At the DFT-PBE level, Dy<sub>3</sub>Fe<sub>12</sub>Pd<sub>8</sub>Si<sub>6</sub> (space group Fm-3m) shows a lattice constant a of 11.96 Å.
According to MS2, HfNb<sub>2</sub>N<sub>3</sub> (space group P-3m1) has a DOS within ~0.2 eV of E<sub>F</sub> of 0.433 states/eV per atom.
According to MACE-MPA-0 (machine-learned potential), WMoO<sub>6</sub> (space group Imma) (+1% [010] uniaxial strain) has a cell volume per atom of 14.6 A^3/atom.
According to HSEsol, an ultrathin sheet of InGaS<sub>2</sub> (in the unit cell of InGaSe<sub>2</sub>) has a theoretical E<sub>gap</sub> of 1.72 eV.
Experimentally, BaCd2P2 (P-3m1) has a band gap of 1.51 eV (extrapolated with Varshni's formula, for 0 K, by photoluminescence). According to DFT-r2SCAN, BaCd<sub>2</sub>P<sub>2</sub> (space group P-3m1) has a theoretical E<sub>gap</sub> of 1.12 eV.
Experiment gives CuCl (F-43m) a volume of 19.90 Å³/atom (diffraction). At the RPBE level, gamma-copper monochloride shows a cell volume per atom of 21.4 A^3/atom.
At the DFT-r2SCAN level, CsYCrO<sub>4</sub> (space group Pbcm) shows a net magnetization of 0.00 μ_B/atom.
According to PET-OMAD-S (machine-learned potential), TaHfCN (space group R3m) has a ΔH<sub>f</sub> of -1.27 eV atom⁻¹.
When InN (P63mc) is measured, the Debye temperature is 674 K (300 K). At the DFT-PBEsol level, rock-salt indium mononitride shows a polycrystalline Poisson's ratio ν (Hill average) of 0.255, an aggregate compressional wave velocity V<sub>P</sub> of 6.123 km/s, an isotropic aggregate V<sub>S</sub> of 3.510 km/s and a Debye temperature Θ<sub>D</sub> from the average sound velocity of 499.3 K.
At the DFT-PBEsol level, Ba<sub>2</sub>SrTi<sub>3</sub>O<sub>9</sub> (space group Amm2) (biaxial ε<sub>∥</sub> = +2.4%, (001) plane) shows a lattice constant a of 4.030 Å, a cell length b of 5.753 Å, a unit-cell parameter c of 16.68 Å, a theoretical density of 5.580 g cm⁻³, a mean nearest-neighbor separation of 2.065 Å and a smallest first-neighbour distance of strontium of 2.602 Å.
At the DFT-PBEsol level, Ge2Bi2Te5 (space group Cm) (-3% uniaxial strain along [010], other dimensions held) shows a mean nearest-neighbor separation of 2.857 Å, a smallest first-neighbour distance of tellurium of 2.742 Å and a maximum distance from Te to its first-shell neighbors of 3.292 Å.
At the DFT-PBEsol level, GdFe<sub>4</sub>Al<sub>8</sub> (space group I4/mmm) (biaxial ε<sub>∥</sub> = -1.6%, (001) plane) shows an out-of-plane strain ε<sub>⊥</sub> for the (001) orientation of 0.662 %.
According to SevenNet-0 (machine-learned potential), Pb<sub>2</sub>ZnTe<sub>3</sub> (space group P-3m1) has a cell volume per atom of 31.2 A^3/atom.
According to r2SCAN+rVV10, Al₄TeSeS₂ (space group #156) (uniaxial strain ∥ [1-100]: +1.5%, transverse dimensions constant) has a theoretical minimum direct band gap of 1.526 eV.
According to MS2, CdZnAl<sub>4</sub>O<sub>8</sub> (space group F-43m) has a theoretical E<sub>gap</sub> of 3.42 eV.
According to DFT-PBE, an ultrathin sheet of gallium mononitride (GaN) has an E<sub>vac</sub> − E<sub>CBM</sub> of 3.14 eV.